DFT (PBEsol) run on MnSe2O5 [C2/c], (001) slab, 12.7 Å thick film finished: ionization potential = 4.47 eV
N12-SX run on In4AlAs2Sb3 [Imm2], (100) slab, 8.9 Å thick film finished: ionization potential = 4.77 eV
PBEsol+D3(BJ) run on Zn3S2Se [P3m1], (11-20) slab, 5.8 Å thick film finished: ionization potential = 5.91 eV
r2SCAN meta-GGA run on Pt3TeS2Se3, 2D sheet (remark: doubtful) finished: ionization potential = 5.65 eV
HSE06 hybrid DFT run on Mg2Cd3Se2Te3 [Cm], (010) surface, 4.5 Å film finished: ionization potential = 6.27 eV
DFT-LDA run on MgZn2Se2Te [Cm], (010) slab, 6.2 Å thick film finished: ionization potential = 5.84 eV
DFT (PBEsol) run on CsRb4Br5 [I4/mmm], (110) surface, 10.4 Å film finished: ionization potential = 5.73 eV
HSE06 hybrid DFT run on Ga6P5As [P31m], (10-10) slab, 5.8 Å thick film finished: ionization potential = 6.04 eV
rVV10 run on Zr2S3Se [Pmn21], 2D sheet, 1-layer finished: ionization potential = 6.23 eV [experiment: ZrS1.5Se0.5 (alloy, P-3m1): ionisation energy 6.74 eV ((001) face, photoemission threshold)]
rSCAN run on SnGeBi2Se5 [Cm], (010) slab, 11.6 Å thick film finished: ionization potential = 4.90 eV
PBEsol+D3 run on NaAgC2 [P4/mmm], (110) surface, 7.9 Å film finished: ionization potential = 5.54 eV
HSE06 hybrid DFT run on Cs3K2AuAs2, (11-20) thin film, film thickness ~9 Å, plane indexed on the ordered lattice, Ag replacing the outermost Au atoms finished: ionization potential = 2.57 eV
HSE06 hybrid DFT run on GaAlB2P4 [Cm], (010) surface, 3.5 Å film finished: ionization potential = 6.21 eV
HSE03 run on Ga2Al3As5 [Cm], (010) slab, 4.0 Å thick film finished: ionization potential = 5.86 eV
DFT (PBEsol) run on RbK5As2 [P3m1], (11-20) slab, 5.8 Å thick film finished: ionization potential = 1.99 eV
HSE06 hybrid DFT run on Rb2AgTaS4 [Fddd], (010) slab, 6.8 Å thick film finished: ionization potential = 5.38 eV
r2SCAN meta-GGA run on PdAg2F5 [C2/c], (110) surface, 9.6 Å film finished: ionization potential = 5.71 eV
HISS run on K2LiScCl6 [I4/m], (100) surface, 10.3 Å film finished: ionization potential = 8.43 eV
DFT-LDA run on InSiS3, 2D sheet finished: ionization potential = 6.08 eV
HSE06 hybrid DFT run on Zn3S2Te [Imm2], (100) slab, 9.9 Å thick film finished: ionization potential = 6.32 eV
HSE06 hybrid DFT run on Cs2TlRuF6 [Fm-3m], (110) slab, 6.5 Å thick film finished: ionization potential = 5.03 eV
r2SCAN meta-GGA run on La3CuO6 [P2/m], (110) slab, 12.6 Å thick film finished: ionization potential = 5.34 eV
DFT (PBEsol) run on Pd2Se3, neutral antisite Se on the Pd sublattice in a sheet, 20-atom supercell finished: ionization potential = 4.50 eV
HSE06 hybrid DFT run on MgZnO2 [P4/nmm], (100) slab, 4.5 Å thick film finished: ionization potential = 5.06 eV
HSE06+D3 run on W2MoS4Te2 [Cm], 2D sheet, 2L (remark: doubtful) finished: ionization potential = 3.98 eV
DFT (PBEsol) run on SrCaSb [I4/mmm], (100) surface, 4.8 Å film finished: ionization potential = 2.56 eV
BEEF-vdW run on Cd4ZnS5 [Imm2], (100) surface, 8.1 Å film finished: ionization potential = 6.29 eV
WC run on InGeS3, Te-on-S substitution in a sheet, Te doping level: 16.7% (remark: doubtful) finished: ionization potential = 5.98 eV
MVS run on MoSSe [Pnnm], sheet, 2 layers finished: ionization potential = 5.65 eV
HSEsol run on RbSrSb [P4/nmm], (100) slab, 14.0 Å thick film finished: ionization potential = 3.55 eV
WC run on HfZrS3Se [C2/m], 2D sheet, 3L finished: ionization potential = 6.04 eV
HSE06 hybrid DFT run on CaMg5Se6 [C2/m], (010) slab, 17.6 Å thick film finished: ionization potential = 5.59 eV